crystal	symmetry	case	functional	theoretical band gap Eg [eV]	lab value
ordered Zr0.5Ti1.5Ge	Fmm2	-	hybrid DFT (HSE06)	0.00	-
MgBi2O6	P42/mnm	(001) surface plane, film 9.8 angstroms in thickness	DFT (r2SCAN)	0.67	bulk MgBi2O6 (P42/mnm): band gap = 1.8 eV (powder, optical band gap)
ordered Ba0.75Sr0.25	P-6m2	-	rev-vdW-DF2	0.00	-
NiCu3Al	R3m	(11-20) surface, 5.2 Å film	DFT-PBEsol	0.00	-
Co5Ag3	Cmmm	-	HISS	0.00	-
YTlSeTe	P-6m2	(11-20) surface plane, film 10.5 angstroms in thickness	HSEsol	2.00	-
AuCuNi3Sn2	Cm	(010) surface, 3.9 Å film	hybrid DFT (HSE06)	0.00	-
Co2Pt2Ni3	C2/m	(100) surface plane, film 8.0 angstroms in thickness	DFT (r2SCAN)	0.00	-